formula; symmetry; system; theory; calculated lowest direct band-gap energy E_dir [eV]; observed
rocksalt sodium bromide; Fm-3m, cubic; -; GW (G₀W₀@LDA); 6.545; band gap 7.7 eV (single crystal)
zincblende zinc(II) sulfide; F-43m, cubic; -2.4% [111] uniaxial strain; HSE06 hybrid DFT; 3.403; unstrained ZnS (zincblende, F-43m): band gap 3.8 eV (direct)
InGaN2; R3m; -; GGA-PBEsol; 0.189; In0.5Ga0.5N (alloy, wurtzite, P63mc): band gap 1.75 eV (film, 295 K, optical absorption)
BeHgZnTe3; P3m1; -; GW (G₀W₀@PBE); 1.205; -
B2NP; Pmc21; -; HSE03; 1.580; -
distrontium silicide; Pnma, orthorhombic; -; HSEsol; 0.727; -
lithium zinc nitride; F-43m, cubic; -; B3LYP; 2.439; band gap 1.91 eV (at an unstated temperature)
lithium calcium germanate; I-42m, tetragonal; under biaxial strain of +4.5% in the (001) plane, other dimensions fixed; GGA-PBE; 3.736; -
RbYS2; R-3m; +1.6% biaxial strain in the (0001) plane; GGA-PBEsol; 2.831; -
cubic aluminium arsenide; -; +1.5% [111] uniaxial strain; GW (G₀W₀@PBE); 2.570; unstrained AlAs (F-43m): smallest direct gap 3.02 eV (at room temperature)
NaScSe2; R-3m; -; PW91; 1.919; -
fluorite-type strontium dichloride; -; (110) in-plane biaxial strain of +1%; DFT-LDA; 5.128; unstrained SrCl2 (Fm-3m): band gap 7.5 eV
gamma-cuprous bromide; F-43m, cubic; -; GW (G₀W₀@PBE); 1.303; band gap 2.91 eV (zinc blende, 300 K)
w-boron nitride; P63mc, hexagonal; under biaxial strain of +2% in the (10-10) plane, other dimensions fixed; non-SCC DFTB (tight binding); 8.178; BN (hexagonal (layered), P63/mmc): smallest direct gap 6.42 eV (film, 300 K, photocurrent excitation spectroscopy)
β-cristobalite silicon dioxide; I-42d, tetragonal; pressurized to 8 GPa; mBJ; 9.213; SiO2 (P42/mnm) at ambient pressure: optical gap 8.75 eV (single crystal, 290 K, optical absorption threshold)
Al2PAs; P-4m2; +4.5% biaxial strain in the (001) plane; mBJ; 1.782; -
fluorite calcium difluoride; -; pressurized to 10 GPa; PBE0@PBE; 11.17; CaF2 (fluorite, Fm-3m) at ambient pressure: smallest direct gap 11.7 eV (single crystal, Γ15-Γ1 interband transition, above exciton peak, reflection spectra)
GaAl2P2N; Cm, monoclinic; -; GGA-PBEsol; 0.382; -
cadmium dolomite (CdMgC2O6); -; -; GGA-PBE; 4.660; -
ScAlN2; P-4m2, tetragonal; -; GGA-PBE; 2.945; -
AlBP2; P3m1; +3% uniaxial strain along [1-100]; HSE06 hybrid DFT; 1.737; -
tetragonal germanium oxide; -; -; GLLB-SC; 3.439; band gap 4.68 eV (rutile)
GeSiC2; P-4m2; -1% biaxial strain in the (100) plane; HSE06@PBE; 2.558; -
B2NAs; P-4m2; +1% biaxial strain in the (001) plane; HSE06 hybrid DFT; 0.811; -